PBEsol run on Cu6 Mo1 S8 Sn1 (space group Pm, #6), -0.5% biaxial strain in the (001) plane finished: V/N = 18.3 Å^3/atom
PBEsol run on Br1 Cs3 I2 (space group I4/mmm, #139), -1.5% biaxial strain in the (001) plane finished: strain energy = 2.325 meV atom⁻¹, avg. in-plane stress (+ = tension) = -0.472 GPa
mBJ run on In2 O7 Si2 (space group C2/m, #12), -1% biaxial strain in the (001) plane finished: me* = 0.44 mₑ
PBEsol run on Heusler Co2MnGe finished: net spin moment = 1.25 μB/atom; vs measured: saturation moment per atom 1.278 μB (saturation magnetisation)
PBE run on La1 Lu1 O3 (space group C2/m, #12), +0.75% uniaxial strain along [010] finished: V/N = 14.9 Å^3/atom
PBEsol run on Cd4SnSiO8 (space group I-4), +0.75% uniaxial strain along [001] finished: strain energy = 0.001 meV atom⁻¹, uniaxial stress σ (positive in tension) = 0.313 GPa
r2SCAN run on Ag1 Cd1 (space group Pm-3m, #221) finished: D(E) averaged from about 0.2 eV below to about 0.2 eV above EF = 0.245 states/eV per atom, avg. Fermi velocity vF = 15.11 10⁵ m/s, polycrystalline shear modulus in the Voigt-Reuss-Hill approximation = 20.89 GPa, Hill-averaged Young's modulus = 58.15 GPa, elastic constant C11 = 94.16 GPa, elastic constant C12 = 86.92 GPa
PBEsol run on Ga1 O3 Sc1 (space group Cm, #8), on the lattice of ScAlO3 finished: lowest optical phonon frequency at Γ (imaginary shown as negative) = 68.20 cm-1, relative permittivity εr (electronic contribution, averaged over directions) = 4.553, n∞ (orientational average) = 2.134
PBE run on As1 P1 Ta2 (space group Imm2, #44), +1.6% biaxial strain in the (100) plane, other dimensions held (remark: doubtful: the k-mesh, or the interpolation on it, may be too coarse) finished: D(E) averaged from about 0.2 eV below to about 0.2 eV above EF = 0.136 states/eV per atom
PBE run on Al3 As5 Bi1 Ga3 (space group P3m1, #156) finished: ΔEf = -0.29 eV per atom
PBE+U run on SrDyMn4O7 (space group C2) finished: ΔEf = -2.48 eV per atom
optB86b-vdW run on Al1 Nb1 (space group Cmme, #67) (remark: doubtful: it relaxed to a cell whose proportions differ from the given one's by over 8%) finished: D(E) averaged from about 0.2 eV below to about 0.2 eV above EF = 0.510 states/eV per atom, avg. Fermi velocity vF = 4.864 10⁵ m/s
PBE run on C1 Ge2 Si1 (space group P3m1, #156), at 12 GPa finished: V/N = 16.2 Å^3/atom
RPBE run on Cs1 F3 Tl1 (space group Fm-3m, #225), +2% biaxial strain in the (001) plane, other dimensions held finished: calculated direct band gap = 2.534 eV
PBE run on Cd1 Ge2 S5 Si1 (space group Cm, #8) finished: V/N = 20.8 Å^3/atom
LDA run on CdI2-type PtSe2, at 3 GPa finished: D(E) averaged from about 0.2 eV below to about 0.2 eV above EF = 0.251 states/eV per atom
PBEsol run on Ag1 Al9 Cu1 Ir1 (space group P4mm, #99), +0.75% biaxial strain in the (001) plane finished: cell length a = 3.961 Å, lattice constant c = 11.68 Å, density = 5.496 g/cc, mean distance to the closest neighbouring atom = 2.738 Å, smallest first-neighbour distance of silver = 2.801 Å, d_max from Ag to its first coordination shell = 2.891 Å
BLYP run on wurtzite AlN (space group P63mc, #186) finished: static dielectric constant = 8.6; vs measured: static permittivity 8.9 (at 1 GHz)
GFN1-xTB (tight binding) run on Al1 Ga3 N4 (space group R-3m, #166), +1.5% biaxial strain in the (0001) plane finished: V/N = 11.1 Å^3/atom
SCAN run on L12 Pt3Fe (remark: not the ground state) finished: D(E) averaged from about 0.2 eV below to about 0.2 eV above EF = 0.807 states/eV per atom, avg. Fermi velocity vF = 4.177 10⁵ m/s, DOS spin polarization near EF = -17.10 %, max. atomic spin moment ms = 3.532 μ_B; vs measured: ordered moment 3.3 μB (for Fe)
PBEsol run on Ge2 Pt6 Si1 (space group P-6, #174), -2.4% biaxial strain in the (11-20) plane finished: D(E) averaged from about 0.2 eV below to about 0.2 eV above EF = 0.192 states/eV per atom, strain energy = 6.144 meV atom⁻¹, avg. in-plane stress (+ = tension) = -2.619 GPa
PET-OMat-S (machine-learned potential) run on Nb3 Ru4 Ti1 (space group Cmmm, #65) finished: ΔEf = -0.33 eV per atom
LDA run on Pt1 S6 W2 (space group P3m1, #156) finished: D(E) averaged from about 0.2 eV below to about 0.2 eV above EF = 0.352 states/eV per atom
r2SCAN run on Hf1 N4 V1 Zr2 (space group Pmm2, #25) finished: D(E) averaged from about 0.2 eV below to about 0.2 eV above EF = 0.295 states/eV per atom, DOS spin polarization near EF = 1.32 %, max. atomic spin moment ms = 2.076 μ_B